First-principles data

[HSE] Pb3La2Sn3S12 (Pmc2_1, no. 26): theoretical least direct gap = 1.36 eV, theoretical band gap with spin-orbit coupling = 1.31 eV
[HSE] K2Zn3Sn2Sb6 (I-4, no. 82): theoretical least direct gap = 0.83 eV
[r²SCAN] B2O3 (boron trioxide) (Pbcn, no. 60): theoretical least direct gap = 9.56 eV
[HSE] PbSnO4 (Cmmm): theoretical least direct gap = 1.41 eV, density = 8.36 g/cm³, energy above competing phases = 17 meV/atom
[HSE] CuInSeS (I2_12_12_1, no. 24): theoretical least direct gap = 0.98 eV; vs lab value: CuInSeS (alloy, I-42d): band gap 1.2 eV
[HSE] LiZn2GeO3N (Pmn2_1, no. 31): theoretical least direct gap = 3.44 eV, density = 4.89 g/cm³, energy above competing phases = 65 meV/atom
[HSE06+D3] ordered W0.25Mo0.75S2 (P6_3/mmc, no. 194): theoretical least direct gap = 1.95 eV, density = 6.04 g/cm³, energy above competing phases = 0 meV/atom
[HSE] Pb4MgSeS4 (I4/m): theoretical least direct gap = 1.68 eV, theoretical band gap with spin-orbit coupling = 1.12 eV
[HSE] NaBi4Mg2O4F9 (C2/c): theoretical least direct gap = 4.49 eV, density = 6.99 g/cm³, energy above competing phases = 0 meV/atom
[r2SCANh] ordered AlAs0.5P0.5 (P-4m2, no. 115): theoretical least direct gap = 2.28 eV, theoretical band gap with spin-orbit coupling = 1.98 eV, density = 3.08 g/cm³, energy above competing phases = 8 meV/atom
[HSE] LuAl4C3N (P3m1, no. 156): theoretical least direct gap = 2.13 eV
[HSE] InTa(CN2)F4 (I-4m2, no. 119): theoretical least direct gap = 3.80 eV, theoretical band gap with spin-orbit coupling = 3.66 eV, density = 3.17 g/cm³, energy above competing phases = 93 meV/atom
[HSE] Cu3Cd6In3Sn2S14 (P1): theoretical least direct gap = 1.66 eV
[HSE] NaLuF4 (sodium lutetium fluoride) (Pnma, no. 62): theoretical least direct gap = 9.64 eV
[HSE] MgAl2SiO6 (R3, no. 146): theoretical least direct gap = 7.98 eV, density = 3.95 g/cm³, energy above competing phases = 103 meV/atom
[HSE] InS (indium monosulfide) (C2/m, no. 12): theoretical least direct gap = 2.46 eV, theoretical band gap with spin-orbit coupling = 2.23 eV; vs lab value: InS (orthorhombic, Pnnm): smallest direct gap 2.58 eV (single crystal, 10 K, optical absorption), band gap 1.9 eV
[HSE] Mg4W3Mo3O16 (P3m1, no. 156): theoretical least direct gap = 2.47 eV
[r²SCAN] Ba2SrCa2Ge2N6 (C2/m, no. 12): theoretical least direct gap = 2.18 eV
[HSE06+D3] Ba3Mg2Cd4As6 (I4/mmm): theoretical least direct gap = 0.75 eV, theoretical band gap with spin-orbit coupling = 0.69 eV, density = 6.12 g/cm³, energy above competing phases = 40 meV/atom
[HSE] Ca2ZnAs2 (Pm, no. 6): theoretical least direct gap = 0.59 eV
[HSEsol] LiCuGe2Te3 (Cm): theoretical least direct gap = 1.28 eV, theoretical band gap with spin-orbit coupling = 1.06 eV, density = 6.03 g/cm³, energy above competing phases = 81 meV/atom
[HSE06+D3] LiBTe2 (I-42d): theoretical least direct gap = 1.58 eV, theoretical band gap with spin-orbit coupling = 1.43 eV, density = 5.20 g/cm³, energy above competing phases = 171 meV/atom
[HSE] KZnP (P6_3/mmc, no. 194): theoretical least direct gap = 1.76 eV
[HSE] BaGa12O19 (P63mc): theoretical least direct gap = 4.11 eV, theoretical band gap with spin-orbit coupling = 4.08 eV
[r²SCAN] AgCdGaSiP2S2 (P-42_1m, no. 113): theoretical least direct gap = 1.74 eV
[r2SCAN+rVV10] (NO)(PF6) (nitrosonium hexafluorophosphate) (P1, no. 1): theoretical least direct gap = 3.14 eV
[HSE] CuGaSeS (I2_12_12_1, no. 24): theoretical least direct gap = 1.74 eV; vs lab value: CuGaSeS (I-42d): band gap 2.08 eV (experimental value quoted from Samanta)
[HSE06+D3] BaAg2Se2 (Pnma): theoretical least direct gap = 1.19 eV, theoretical band gap with spin-orbit coupling = 1.15 eV, density = 6.92 g/cm³, energy above competing phases = -22 meV/atom
[HSE] AlBO3 (aluminum orthoborate) (P2_1/c, no. 14): theoretical least direct gap = 8.32 eV
[r2SCANh] Zn3Ge2As4P2H4 (I-42d, no. 122): theoretical least direct gap = 1.94 eV, theoretical band gap with spin-orbit coupling = 1.89 eV, density = 4.30 g/cm³, energy above competing phases = 71 meV/atom
[HSE] Sn3Si4As3P4 (P-6, no. 174): theoretical least direct gap = 0.65 eV
[HSE] Au3NbTe4 (Fmm2, no. 42): theoretical least direct gap = 1.31 eV